Compound & Symmetry & Case & Functional & Remark & Formation energy from the elements [eV atom⁻¹] & observed \\
\hline
Ge$_{0.929}$Si$_{0.071}$O$_{2}$ & P4$_{2}$/mnm, No. 136 & randomly substituted solid solution & r2SCAN & - & -1.89 & - \\
CaV0.75Sc1.25O4 & P21/c & random alloy & r2SCAN+U & - & -3.40 & - \\
Ti$_{2}$AsTe$_{2}$ & R-3m, No. 166 & - & r2SCAN+rVV10 & - & -0.94 & - \\
LiNbO3-type MgSnO$_{3}$ & - & - & r2SCAN & - & -2.31 & - \\
Ga$_{0.933}$As$_{0.067}$P & F-43m, No. 216 & randomly substituted solid solution & r2SCAN & - & -0.43 & - \\
CaMn0.5Ti0.5O3 & Pnma & random alloy & r2SCAN+U & - & -3.00 & - \\
cubic perovskite BaMoO$_{3}$ & - & - & r2SCAN & - & -2.64 & formation enthalpy = -1228 kJ/mol (cubic perovskite, powder, 298.15 K, oxygen bomb calorimetry) \\
La$_{0.875}$Y$_{0.125}$VO$_{3}$ & P2$_{1}$/c, No. 14 & randomly substituted solid solution & r2SCAN+U & - & -3.26 & - \\
In$_{0.933}$B$_{0.067}$As & F-43m, No. 216 & randomly substituted solid solution & r2SCAN+rVV10 & - & -0.30 & - \\
Re$_{0.25}$Hf$_{0.75}$ & P6$_{3}$/mmc, No. 194 & randomly substituted solid solution & r2SCAN & The cell didn't keep the structure that is given, since the atoms of one kind of site moved 0.46 Å together, its atoms lie 0.47 Å (rms) from their sites and it was strained by 11%, so its values are those of a distorted form & -0.07 & - \\
Ti$_{3}$Al$_{0.75}$In$_{0.25}$C & Pm-3m, No. 221 & randomly substituted solid solution & r2SCAN & - & -0.66 & - \\
BaTi$_{0.619}$Sn$_{0.381}$O$_{3}$ & Pm-3m, No. 221 & randomly substituted solid solution & r2SCAN & - & -3.05 & - \\
brannerite-type MnV2O6 & C2/m & - & r2SCAN+U & - & -2.33 & formation enthalpy = -477.9 kcal/mol (powder, 298.15 K, from the elements, solution calorimetry) \\
GaSeS (S fraction 0.104) & P6$_{3}$/mmc, No. 194 & randomly substituted solid solution & r2SCAN+rVV10 & - & -0.69 & - \\
RbPaCl$_{6}$ & R-3m, No. 166 & - & r2SCAN+rVV10 & - & -2.27 & - \\
iridarsenite (IrAs$_{2}$) & - & - & r2SCAN & - & -0.56 & - \\
Hf$_{3}$Al$_{4}$C$_{6}$ & R-3m, No. 166 & - & r2SCAN & - & -0.61 & - \\
SrRuO$_{4}$ & I4$_{1}$/a, No. 88 & - & r2SCAN & - & -1.81 & - \\
Nb3TeI4Cl3 & P3m1 & - & r2SCAN+rVV10 & - & -1.05 & - \\
Ti$_{0.75}$Hf$_{0.25}$Si$_{2}$ & Cmcm, No. 63 & randomly substituted solid solution & r2SCAN & - & -0.54 & - \\
YFeGe$_{2}$ & P2$_{1}$/m, No. 11 & - & r2SCAN & - & -0.47 & - \\
Ba$_{2}$YGaTe$_{5}$ & Cmc2$_{1}$, No. 36 & - & r2SCAN+rVV10 & - & -1.55 & - \\
Sc$_{2}$(SO$_{4}$)$_{3}$ & R-3c, No. 167 & - & r2SCAN & - & -2.25 & Sc2(SO4)3 (R-3): formation enthalpy = -881 kcal/mol (298 K, solution calorimetry) \\
Ti$_{2}$Co$_{6}$B & Fm-3m, No. 225 & - & r2SCAN & - & -0.27 & - \\
Sb0.5Bi1.5Se3 & Pnma & random alloy & r2SCAN+rVV10 & - & -0.39 & - \\
ZnCr2O4 & Fd-3m & - & r2SCAN+U & - & -2.26 & formation enthalpy = -1548.1 kJ/mol, or -2.2921 eV/atom (298 K) \\
Ni$_{0.625}$Mg$_{0.375}$MoO$_{4}$ & P2/c, No. 13 & randomly substituted solid solution & r2SCAN+U & - & -1.99 & - \\
Ca$_{3.5}$Sr$_{0.5}$IrO$_{6}$ & R-3c, No. 167 & randomly substituted solid solution & r2SCAN & - & -2.57 & - \\
CaPdAs & Pnma & - & r2SCAN & - & -1.05 & - \\
Li$_{3}$NbO$_{4}$ & I-43m, No. 217 & - & r2SCAN & - & -2.63 & - \\
CsHg$_{2}$PuBr$_{8}$ & P-1, No. 2 & - & r2SCAN+rVV10 & - & -1.22 & - \\
Cd0.743Mg0.257Se & F-43m & random alloy & r2SCAN+rVV10 & - & -0.91 & - \\